Within DFT-r2SCAN, YGaCO (R-3m) is found to have a computed smallest direct gap of 2.049 eV.
ScZnAlO4 (R3m) was studied in DFT-HSE06, where its computed smallest direct gap equals 5.098 eV.
Within DFT-HSE06, LiBeP (P63/mmc) is found to have a computed smallest direct gap of 2.705 eV.
Within DFT-HSE06, In2AlAsSb2 (I-4m2) ((001) biaxial strain, ε = +4.5%) is found to have a computed smallest direct gap of 0.252 eV.
Within HSE06@PBE, NaAsH2 (Cm) is found to have a computed smallest direct gap of 2.229 eV.
Within DFT-HSE06, Mg2C3 (magnesium sesquicarbide) (C2/m) ((100) biaxial strain, ε = -1.5%) is found to have a computed smallest direct gap of 3.426 eV, an energy relative to the unstrained cell of 2.357 meV/atom and a mean in-plane stress, positive in tension of -2.389 GPa.
Within PBE0, TeO2 (tellurium dioxide) (Fdd2) ((001) plane strained biaxially by +3%, remaining dimensions unchanged) is found to have a computed smallest direct gap of 5.646 eV. When unstrained TeO2 (alpha-TeO2 (paratellurite), P41212) is measured, the smallest direct gap is 3.79 eV (powder, diffuse reflectance spectroscopy).
MgCN2 (magnesium cyanamide) (R-3m) ((0001) biaxial strain, ε = +0.75%) was studied in DFT-HSE06, where its computed smallest direct gap equals 5.837 eV, its energy relative to the unstrained cell equals 0.527 meV/atom and its mean in-plane stress, positive in tension equals 1.313 GPa.
Within DFT-HSE06, magnesium aluminate spinel (Fd-3m) (+1% axial strain in the [110] direction) is found to have a computed smallest direct gap of 7.102 eV.
Within PBEsol+D3(BJ), orthorhombic zinc silicon nitride ((001) biaxial strain, ε = -0.5%) is found to have a computed smallest direct gap of 3.656 eV.
SrLa2PbO6 (R-3) was studied in mTASK, where its computed smallest direct gap equals 4.061 eV.
Within DFT-r2SCAN, Li3ClI2 (Imm2) is found to have a computed smallest direct gap of 4.859 eV.
Within HSE12, Cu2ZnZrSe4 (I-42m) (under +3% shear between [001] and [100]) is found to have a computed smallest direct gap of 2.167 eV.
Within DFT-r2SCAN, Mg3CdSe4 (R-3m) (constrained to the Mg3ZnSe4 lattice) is found to have a computed smallest direct gap of 2.112 eV.
AgMg2AlSe4 (I-42m) was studied in DFT-HSE06, where its computed smallest direct gap equals 2.913 eV.
YScIn2N4 (Pmm2) (-3% [001] uniaxial strain, lateral dimensions fixed) was studied in evGW0@r2SCAN, where its computed smallest direct gap equals 2.851 eV.
SiSn (Imm2) was studied in DFT-HSE06, where its computed smallest direct gap equals 0.689 eV.
Within DFT (LDA), SrMgNI (P-6m2) is found to have a computed smallest direct gap of 1.405 eV.
Within DFT-HSE06, SnPtO4 (I41md) is found to have a computed smallest direct gap of 2.711 eV.
Ca4SSe3 (Pmmm) was studied in DFT-HSE06, where its computed smallest direct gap equals 3.050 eV.
Within DFT-HSE06, HfF4 (Fdd2) is found to have a computed smallest direct gap of 9.180 eV.
Ba2CN2BrI (Cm) (at 3 GPa) was studied in DFT-HSE06, where its computed smallest direct gap equals 5.066 eV.
Within DFT-PBEsol, LiLuC2O6 (R-3) (+2.4% uniaxial strain along [0001], other dimensions held) is found to have a computed smallest direct gap of 4.952 eV.
Within DFT-HSE06, K2Ag2ThS4 (C2/m) (-0.8% uniaxial strain along [100]) is found to have a computed smallest direct gap of 2.451 eV, an energy relative to the unstrained cell of 0.364 meV/atom and a uniaxial stress, positive in tension of -0.569 GPa.
SnPb3SeTe3 (R3m) was studied in DFT-r2SCAN, where its computed smallest direct gap equals 0.601 eV.
Within HSE06+D3, AlS (aluminum monosulfide) (P63/mmc) (at 6 GPa) is found to have a computed smallest direct gap of 2.999 eV.
Within optB86b-vdW, Al7P6As (R3m) is found to have a computed smallest direct gap of 2.296 eV.
Ag4OSe (P4mm) was studied in DFT-HSE06, where its computed smallest direct gap equals 2.441 eV and its hole mass (harmonic mean over directions) equals 0.545 m_e.
Within DFT-HSE06, Al4N3P (Pm) (+3% biaxial strain in the (001) plane) is found to have a computed smallest direct gap of 1.512 eV, an energy relative to the unstrained cell of 20.78 meV/atom and a mean in-plane stress, positive in tension of 8.672 GPa.
Within M06-SX, RbNaCdS2 (I-4m2) is found to have a computed smallest direct gap of 2.650 eV.
Na2AgBr3 (Immm) was studied in DFT-HSE06, where its computed smallest direct gap equals 4.011 eV.
Within HSE06+D3(BJ), α-Bi2SeO5 (Aem2) (+1.6% biaxial strain in the (100) plane, other dimensions held) is found to have a computed smallest direct gap of 4.255 eV.